Simulation summary

With DFT (PBEsol), we obtain for trigonal Cd3PbSTe3 (#156) an atomic volume of 33.9 Å³/atom.

When YVO4 (I41/amd) is measured, the volume is 13.28 Å³/atom (diffraction). With DFT-LDA, we obtain for wakefieldite (yttrium orthovanadate) an atomic volume of 12.6 Å³/atom.

With PET-OMAD-S (machine-learned potential), we obtain for BaSrSc4S4Se4 (C222) an atomic volume of 27.7 Å³/atom.

With GFN1-xTB (tight binding), we obtain for In5As4Sb (R3m) an atomic volume of 29.4 Å³/atom.

With DFT-LDA, we obtain for tetragonal CaIr2SiP (#107) an atomic volume of 15.6 Å³/atom.

Calculations on trigonal MgZn2As2 (#164) with TM (remark: doubtful: the cell isn't fully relaxed) yield an atomic volume of 18.5 Å³/atom.

Calculations on hexagonal TaAuZn4 (#191) with rMS-RPBEl yield an atomic volume of 15.2 Å³/atom.

Calculations on L1₁-ordered PtCu (pressurized to 6 GPa) with r2SCAN meta-GGA yield an atomic volume of 13.3 Å³/atom.

Calculations on Ag4Al3 (Immm) (+2% biaxial strain in the (001) plane) with r2SCAN meta-GGA yield an atomic volume of 16.8 Å³/atom.

Calculations on trigonal Cd2BeS2Te (#156) with r2SCAN meta-GGA yield an atomic volume of 24.6 Å³/atom.

Calculations on monoclinic BaCa3CdTe5 (#8) with DFT (PBEsol) yield an atomic volume of 32.4 Å³/atom.

With rMS-RPBEl, we obtain for InAl2NAs2 (P3m1) (-0.5% biaxial strain in the (0001) plane) an atomic volume of 20.5 Å³/atom.

In the lab, unstrained AlPS4 (P222) shows a volume of 23.99 Å³/atom (diffraction). Calculations on AlPS4 (I-4) (+1.5% biaxial strain in the (001) plane) with DFT (PBEsol) yield an atomic volume of 22.2 Å³/atom.

With DFT (PBEsol), we obtain for tetragonal Ta4WCr (#123) an atomic volume of 16.2 Å³/atom.

With r²SCAN+SOC, we obtain for Mg4YSc3Ir2 (Amm2) (-2.25% biaxial strain in the (010) plane) an atomic volume of 21.2 Å³/atom.

Calculations on tetragonal Zn3S2Te (#119) (-0.5% [001] uniaxial strain) with PET-OMat-S (machine-learned potential) yield an atomic volume of 23.1 Å³/atom.

With PET-OMat-S (machine-learned potential), we obtain for tetragonal NbIrCo2 (#123) ((110)-plane biaxial strain: +0.8%) an atomic volume of 13.4 Å³/atom.

With r²SCAN+D3(BJ), we obtain for rhombohedral aluminum monotelluride (AlTe) (#160) (pressurized to 2 GPa) an atomic volume of 29.2 Å³/atom.

With DFT (PBEsol), we obtain for tetragonal V2Sn (#139) (pressurized to 9 GPa) an atomic volume of 14.6 Å³/atom.

With r²SCAN+SOC, we obtain for TaNb2C2 (P4/mbm) an atomic volume of 12.1 Å³/atom.

Calculations on orthorhombic ordered AlAs0.8Sb0.2 (#44) with PET-OMAD-S (machine-learned potential) yield an atomic volume of 24.0 Å³/atom.

Calculations on GaAlB2N4 (Pm) with r2SCAN meta-GGA yield an atomic volume of 8.2 Å³/atom.

Calculations on Na2SeS (P63mc) with r2SCAN meta-GGA yield an atomic volume of 23.6 Å³/atom.

Calculations on NaRuPb2O6 (R3) with HSE06 hybrid DFT (remark: doubtful: it relaxed to a cell whose proportions differ from the given one's by over 8%) yield an atomic volume of 14.0 Å³/atom.

Calculations on rhombohedral Ba2PdSe (#166) with r2SCAN meta-GGA yield an atomic volume of 35.7 Å³/atom.

Experiment gives Mg2Si (Fm-3m) a volume of 21.22 Å³/atom (diffraction). Calculations on Mg2Si (P63/mmc) with r²SCAN+rVV10 yield an atomic volume of 19.4 Å³/atom.

With rev-vdW-DF2, we obtain for rhombohedral KIrSe2 (#160) an atomic volume of 23.3 Å³/atom.

Calculations on BaZn2Al2 (P4/mmm) with MACE-MPA-0 (machine-learned potential) yield an atomic volume of 22.7 Å³/atom.

With DFT (PBEsol), we obtain for trigonal Pb3Hf2SnO9 (#156) an atomic volume of 14.1 Å³/atom.

Calculations on tetragonal Ti2TaN3 (#139) with SOGGA yield an atomic volume of 9.7 Å³/atom.

Calculations on NiCuIn4 (P4/mmm) (at 3 GPa) with TM yield an atomic volume of 19.0 Å³/atom.

When Bi2Se3 (R-3m) is measured, the volume is 28.38 Å³/atom (diffraction). With rVV10, we obtain for monoclinic bismuth selenide (Bi2Se3) (#12) an atomic volume of 30.0 Å³/atom.